{"formula": "Mn1 Mo1 N1", "sg": "C2/c, no. 15", "xc": "PBE", "net magnetic moment μ [μB per atom]": 0.30}
{"formula": "ordered Hf0.25Ti0.75O2", "sg": "Cmmm, no. 65", "case": "ε = +1.5% along [010], all other strain components zero", "xc": "HSEsol", "calculated minimum direct band gap [eV]": 3.554}
{"formula": "O5 Ti1 W1", "sg": "Amm2, no. 38", "case": "(001) in-plane biaxial strain of -1.2%", "xc": "PBE", "volume [Å^3/atom]": 13.1}
{"formula": "C1 N3 Nb4", "sg": "P-3m1, no. 164", "case": "(11-20) in-plane biaxial strain of -0.8%", "xc": "PBE", "volume [Å^3/atom]": 10.8}
{"formula": "La1 Na1 O7 Ta2", "sg": "I-4m2, no. 119", "xc": "PBEsol", "density ρ [g/cm^3]": 6.551, "mean nearest-neighbour distance [Å]": 2.033, "a [Å]": 3.885, "mean bond length between the Na site and its 4 nearest neighbours [Å]": 2.339}
{"formula": "Ge1 O8 Si1 Zr2", "sg": "Imm2, no. 44", "xc": "PBE", "total energy with respect to the Cmm2 configuration with 60% unlike-atom pairs [meV atom⁻¹]": -0.053}
{"formula": "FeAs2P2", "sg": "C2/c", "xc": "PBE", "net magnetic moment μ [μB per atom]": 0.00}
{"formula": "Hf1 Se2 Te2 Zr1", "case": "2D slab, +1.2% in-plane biaxial strain", "xc": "revPBE", "remark": "doubtful", "DOS near EF (about ±0.2 eV) [states/eV per atom]": 0.137}
{"formula": "ordered Sn0.2Si0.3Ge0.5", "sg": "I-4m2, no. 119", "xc": "LAK", "directionally averaged hole effective mass (harmonic mean) [m_e]": 0.097}
{"formula": "Ce1 O6 Sn1 Sr2", "sg": "P4/mmm, no. 123", "xc": "PBEsol", "a [Å]": 5.959, "c-axis lattice parameter [Å]": 4.249, "density ρ [g/cm^3]": 5.834, "mean nearest-neighbour distance [Å]": 2.246, "shortest Sn nearest-neighbour distance [Å]": 2.026, "maximum distance from Sn to its first-shell neighbors [Å]": 2.125}
{"formula": "monoclinic KO3Cl", "experimental value": "band gap = 8.0 eV (reflection and photoemission yield spectra)", "xc": "HSE06@PBE", "calculated E_gap [eV]": 7.19}
{"formula": "Ag2 Sn1 Te3", "sg": "Cc, no. 9", "xc": "MACE-MPA-0 (machine-learned potential)", "lowest zone-center optical phonon frequency (negative if imaginary) [cm^-1]": 20.78}
{"formula": "bcc niobium metal", "case": "+1.5% (001) biaxial strain, out-of-plane dimension fixed", "xc": "r2SCAN+SOC", "DOS near EF (about ±0.2 eV) [states/eV per atom]": 1.497, "mean Fermi speed [10⁵ m/s]": 5.600, "E_strained − E_unstrained [meV atom⁻¹]": 9.303, "half-trace of the in-plane stress tensor (compression negative) [GPa]": 5.244}
{"formula": "Ge3 Si2 Sn1", "sg": "I-4m2, no. 119", "xc": "GFN1-xTB (tight binding)", "shear modulus (VRH average) [GPa]": 31.49, "VRH Young's modulus [GPa]": 82.62, "elastic stiffness constant C11 [GPa]": 123.0, "elastic stiffness constant C12 [GPa]": 40.64, "elastic stiffness constant C13 [GPa]": 57.52, "elastic stiffness constant C33 [GPa]": 101.6}
{"formula": "KMnP", "sg": "P4/nmm", "case": "at 4 GPa", "experimental value": "KMnP (P4/nmm) at ambient pressure: ordered moment = 3.96 μB (powder, for Mn, 12 K, neutron diffraction)", "xc": "LDA", "remark": "not the ground state", "DOS near EF (about ±0.2 eV) [states/eV per atom]": 0.658, "spin polarization ratio near the Fermi energy [%]": -30.00, "highest spin magnetic moment among all atomic sites [Bohr magnetons]": 1.362}
{"formula": "Al7 La1 N8", "sg": "P4/mmm, no. 123", "xc": "PBEsol", "volume [Å^3/atom]": 9.9}